DFT results

Compound; Symmetry; System; Theory; Remark; Result; measured
AlTlHg2Cl4; Cm, #8; -; r²SCAN; -; "cell length a 6.236 Å; b-axis length 13.33 Å; length of lattice vector c 6.324 Å; density ρ 4.946 g/cm^3; nearest-neighbor distance averaged over all atoms 2.537 Å; lattice angle β of the conventional cell 98.32 degrees"; -
Al5Pt3Ti; Imm2, #44; -; r²SCAN; -; "cell length a 4.219 Å; b-axis length 12.51 Å; length of lattice vector c 5.949 Å; density ρ 8.126 g/cm^3; nearest-neighbor distance averaged over all atoms 2.560 Å; d_min(Ti–first shell) 2.562 Å"; -
AgC2N3; Cmcm, #63; uniaxially strained by +1% along [001]; r²SCAN; doubtful; "cell length a 3.523 Å; length of lattice vector c 16.26 Å"; -
In4PAsSb2; Fmm2, #42; -; r²SCAN; -; "cell length a 8.879 Å; b-axis length 8.885 Å; length of lattice vector c 12.58 Å; density ρ 5.411 g/cm^3; nearest-neighbor distance averaged over all atoms 2.664 Å"; -
GaZn2Cu5; I4/mmm, #139; -; r²SCAN; -; "cell length a 3.768 Å; length of lattice vector c 13.90 Å; density ρ 8.721 g/cm^3; nearest-neighbor distance averaged over all atoms 2.552 Å; d_min(Zn–first shell) 2.551 Å; longest Zn–neighbour distance in the first coordination sphere 2.665 Å"; -
Pd2Nb; Immm, #71; (001)-plane biaxial strain: +2.4%; r²SCAN; -; "cell length a 2.899 Å; b-axis length 4.019 Å; length of lattice vector c 8.266 Å; density ρ 10.54 g/cm^3; nearest-neighbor distance averaged over all atoms 2.749 Å; d_min(Nb–first shell) 2.749 Å"; -
Hf2SSe3; Pm, #6; -; r²SCAN+rVV10; -; "cell length a 6.154 Å; b-axis length 3.717 Å; length of lattice vector c 6.435 Å; density ρ 7.061 g/cm^3; nearest-neighbor distance averaged over all atoms 2.601 Å; lattice angle β of the conventional cell 90.13 degrees"; -
Ir2SrO6; P-31m, #162; uniaxially strained by +1.5% along [0001]; r²SCAN; -; "cell length a 5.292 Å; length of lattice vector c 5.278 Å; density ρ 7.370 g/cm^3; nearest-neighbor distance averaged over all atoms 2.031 Å; d_min(O–first shell) 1.967 Å; longest O–neighbour distance in the first coordination sphere 1.967 Å"; -
Cd6PbTe7; R3m, #160; -; GGA-PBEsol; -; "cell length a 4.609 Å; length of lattice vector c 81.81 Å; density ρ 5.874 g/cm^3; nearest-neighbor distance averaged over all atoms 2.834 Å"; -
GaV2S4; I41/amd, #141; uniaxially strained by -1% along [110]; GGA-PBEsol; -; "cell length a 6.981 Å; length of lattice vector c 10.02 Å; density ρ 4.080 g/cm^3; nearest-neighbor distance averaged over all atoms 2.313 Å; d_min(V–first shell) 2.403 Å; longest V–neighbour distance in the first coordination sphere 2.414 Å"; -
CaB2S4; I4/m; -; HSE; -; "cell length a 7.170 Å; length of lattice vector c 5.148 Å; density ρ 2.384 g/cm^3; nearest-neighbor distance averaged over all atoms 2.055 Å"; -
ε-Ti2N; P42/mnm; +1.2% biaxial strain in the (110) plane; r²SCAN; -; "cell length a 4.958 Å; length of lattice vector c 3.064 Å; density ρ 4.840 g/cm^3; nearest-neighbor distance averaged over all atoms 2.080 Å; d_min(Ti–first shell) 2.066 Å; longest Ti–neighbour distance in the first coordination sphere 2.101 Å"; unstrained Ti2N (P42/mnm): a = 4.945, c = 3.034 Å (diffraction), density = 4.913 g/cm³ (X-ray density)
layered LiCrO2; R-3m; -0.8% uniaxial strain along [0001]; GGA-PBEsol; not the ground state; "cell length a 2.916 Å; length of lattice vector c 14.07 Å; density ρ 4.373 g/cm^3; nearest-neighbor distance averaged over all atoms 2.021 Å; d_min(Li–first shell) 2.120 Å; longest Li–neighbour distance in the first coordination sphere 2.120 Å"; unstrained LiCrO2 (alpha-NaFeO2 type layered, R-3m): a = 2.895, c = 14.389 Å (hexagonal setting, powder X-ray diffraction)
WCrN2; Pmm2, #25; -; r²SCAN; -; "cell length a 2.756 Å; b-axis length 2.787 Å; length of lattice vector c 4.804 Å; density ρ 11.87 g/cm^3; nearest-neighbor distance averaged over all atoms 2.105 Å; d_min(W–first shell) 2.115 Å"; -
Mo3Ti4; C2/m, #12; (100)-plane biaxial strain: -1.5%; r²SCAN; -; "cell length a 9.791 Å; b-axis length 4.403 Å; length of lattice vector c 5.205 Å; density ρ 7.140 g/cm^3; nearest-neighbor distance averaged over all atoms 2.662 Å; d_min(Mo–first shell) 2.638 Å"; -
Mg5TeSe4; Immm, #71; (100)-plane biaxial strain: -1%; HSE; -; "cell length a 3.944 Å; b-axis length 5.511 Å; length of lattice vector c 19.45 Å; density ρ 4.437 g/cm^3; nearest-neighbor distance averaged over all atoms 2.710 Å; d_min(Se–first shell) 2.689 Å"; -